DFT-r2SCAN predicts that MgCd3S2TeSe in Pm has a density of 4.697 g/cm³, an avg. NN distance rNN of 2.564 Å, an a of 7.005 Å, a b of 4.299 Å, a cell parameter along the c axis of 7.422 Å and a ∠(a, c) of the conventional cell of 90.13 °.

DFT-HSE06 predicts that wurtzite-derived Mg2PN3 (+2.4% biaxial strain in the (100) plane, other dimensions held) has a calculated VBM–CBM gap of 4.72 eV. When unstrained Mg2PN3 (Cmc21) is measured, the band gap is 5.0 eV (powder, diffuse reflectance).

DFT-HSE06 gives HgZn6S7 in R3m a ΔHf of -0.83 eV per atom.

DFT-HSE06 predicts that Cu3Se2 in R32 (+1.2% biaxial strain in the (0001) plane) has a calculated VBM–CBM gap of 0.00 eV.

LAK predicts that Os2Fe4GaSn in Amm2 (+1.2% biaxial strain in the (010) plane) has a calculated VBM–CBM gap of 0.00 eV.

DFT (LDA) gives BaRh2B2 in I4/mmm an average volume per atom of 16.6 Å³/atom. When it is measured, the volume is 17.24 Å³/atom (diffraction).

DFT-PBEsol predicts that TaNiP in Pnma has an average volume per atom of 12.6 Å³/atom.

DFT-HSE06 predicts that Gd2CN2O2 in P-3m1 has an effective mass of electrons of 0.74 mₑ.

CHGNet 0.3.0+D3(BJ) (machine-learned potential) predicts that Cs2KSnOF5 in I4mm (-1.6% uniaxial strain along [110]) has an average volume per atom of 19.9 Å³/atom.

DFT-PBEsol gives Fe5Ga in Cmmm a ΔHf of -0.07 eV per atom.

DFT-r2SCAN gives La2Pt3ZnSn4 in P-4m2 (-1.5% biaxial strain in the (001) plane) an a of 4.508 Å, a cell parameter along the c axis of 11.14 Å, a density of 10.29 g/cm³, an avg. NN distance rNN of 2.810 Å, a shortest Sn nearest-neighbour distance of 2.624 Å and a maximum first-shell bond length around tin of 2.700 Å.

DFT-PBEsol predicts that MgSn2As2 in Cmc2_1 (+2% uniaxial strain along [100], other dimensions held) (remark: doubtful) has a strain-induced change in total energy of 2.448 meV atom⁻¹.